{"formula": "YGa₂Al₃N₆", "sg": "No. 156", "xc": "PW91", "volume [Å³ per atom]": 12.3}
{"formula": "Cu₄SnBi₁₀", "sg": "No. 160", "xc": "PBE", "remark": "doubtful: the cell's symmetry or starting geometry may have kept it from a lower structure", "volume [Å³ per atom]": 38.1}
{"formula": "CaMg14Zr", "sg": "P-6m2", "xc": "LDA", "volume [Å³ per atom]": 22.4}
{"formula": "In₆As₅N", "sg": "No. 157", "case": "(0001) biaxial strain, ε = +2.4%", "xc": "GFN1-xTB (tight binding)", "volume [Å³ per atom]": 26.3}
{"formula": "InAl₂Sb₃", "sg": "No. 1", "xc": "r²SCAN+D3(BJ)-ATM", "volume [Å³ per atom]": 30.9}
{"formula": "Rh2O3(II)-type In₂O₃", "xc": "PBEsol", "volume [Å³ per atom]": 12.4, "experiment": "In2O3 (R-3c): volume = 12.61 Å³/atom (diffraction)"}
{"formula": "CuCo₂Ni₃", "sg": "No. 12", "xc": "MACE-MPA-0 (machine-learned potential)", "volume [Å³ per atom]": 11.1}
{"formula": "ZnAl2", "sg": "P-3m1", "case": "-2% biaxial strain in the (0001) plane", "xc": "r²SCAN", "remark": "doubtful: the k-mesh, or the interpolation on it, may be too coarse", "volume [Å³ per atom]": 15.1}
{"formula": "TiHf", "sg": "No. 166", "xc": "PET-OMAD-S (machine-learned potential)", "volume [Å³ per atom]": 19.2}
{"formula": "Sn₂Ge₃Si₃", "sg": "No. 160", "xc": "PBEsol", "volume [Å³ per atom]": 24.4}
{"formula": "Mn₂Fe₃", "sg": "No. 69", "case": "+2.4% axial strain in the [010] direction", "xc": "PET-OMat-S (machine-learned potential)", "volume [Å³ per atom]": 11.4}
{"formula": "Ti₂Co₃Al₃", "sg": "No. 115", "case": "(001) biaxial strain, ε = -0.75%", "xc": "PET-OMat-S (machine-learned potential)", "volume [Å³ per atom]": 13.3}
{"formula": "BiSbO₄", "sg": "No. 65", "case": "+0.8% axial strain in the [010] direction", "xc": "PET-MAD-S 1.6 (machine-learned potential)", "volume [Å³ per atom]": 14.4, "experiment": "unstrained BiSbO4 (C2/c): volume = 12.86 Å³/atom (293 K, diffraction)"}
{"formula": "Sn₂Bi₂SeTe₄", "sg": "No. 8", "xc": "PBE", "volume [Å³ per atom]": 35.4}
{"formula": "Mg₂TiGeO₆", "sg": "No. 146", "case": "(0001) biaxial strain, ε = +0.5%", "xc": "rigid-ion Morse (force field)", "volume [Å³ per atom]": 10.3}
{"formula": "CdSnSb2", "sg": "I-42d", "xc": "optB88-vdW", "volume [Å³ per atom]": 36.9}
{"formula": "NbW₃", "sg": "No. 221", "xc": "PBE", "volume [Å³ per atom]": 16.9}
{"formula": "FePtPdNi", "sg": "No. 160", "case": "(10-10) biaxial strain, ε = -1%", "xc": "PET-OMat-S (machine-learned potential)", "volume [Å³ per atom]": 13.5}
{"formula": "PdSn₄", "sg": "No. 68", "xc": "PBE", "volume [Å³ per atom]": 25.3, "experiment": "volume = 23.55 Å³/atom (diffraction)"}
{"formula": "MgCdZn₂O₄", "sg": "No. 156", "case": "(0001) biaxial strain, ε = -1%", "xc": "PET-OMAD-S (machine-learned potential)", "volume [Å³ per atom]": 12.7}
{"formula": "SnGe₃Se₄", "sg": "No. 8", "xc": "RPBE", "volume [Å³ per atom]": 26.5}
{"formula": "M'-YTaO₄", "case": "+1% axial strain in the [010] direction", "xc": "PET-OMAD-S (machine-learned potential)", "volume [Å³ per atom]": 12.2, "experiment": "unstrained YTaO4 (P2/c): volume = 12.25 Å³/atom (diffraction)"}
{"formula": "Ba2BiTaO6", "sg": "R-3", "case": "+2% biaxial strain in the (0001) plane", "xc": "MACE-MPA-0 (machine-learned potential)", "volume [Å³ per atom]": 16.7}
{"formula": "TiSiO4", "sg": "Cmmm", "xc": "PET-OMAD-S (machine-learned potential)", "volume [Å³ per atom]": 9.1}
{"formula": "NiPd₃", "sg": "No. 221", "xc": "rev-vdW-DF2", "volume [Å³ per atom]": 14.0}
{"formula": "RbVO₃", "sg": "No. 57", "xc": "PBE+U", "volume [Å³ per atom]": 18.6, "experiment": "volume = 17.18 Å³/atom (diffraction)"}
{"formula": "Sr3HfTi2O9", "sg": "P4/mmm", "case": "+2% biaxial strain in the (001) plane", "xc": "SevenNet-l3i5 (machine-learned potential)", "volume [Å³ per atom]": 13.4}
{"formula": "GaAlAsSb", "sg": "R3m", "case": "+1.6% biaxial strain in the (0001) plane", "xc": "MACE-MPA-0 (machine-learned potential)", "volume [Å³ per atom]": 27.0}
{"formula": "Mg₂ScTa", "sg": "No. 25", "case": "(001) biaxial strain, ε = +0.8%", "xc": "LDA", "volume [Å³ per atom]": 19.5}
{"formula": "LiLa2RuO6", "sg": "P21/c", "case": "+0.75% uniaxial strain along [010]", "xc": "PBE", "remark": "not the ground state", "volume [Å³ per atom]": 12.7, "experiment": "unstrained LiLa2RuO6 (P21/c): volume = 12.20 Å³/atom (diffraction)"}
{"formula": "Au", "sg": "Fm-3m", "case": "-1.5% biaxial strain in the (001) plane", "xc": "PBEsol", "volume [Å³ per atom]": 16.9, "experiment": "unstrained Au (Fm-3m): volume = 16.88 Å³/atom (293 K, diffraction)"}
{"formula": "Ni₃Al₄", "sg": "No. 12", "case": "-1% axial strain in the [001] direction", "xc": "LDA", "volume [Å³ per atom]": 13.5}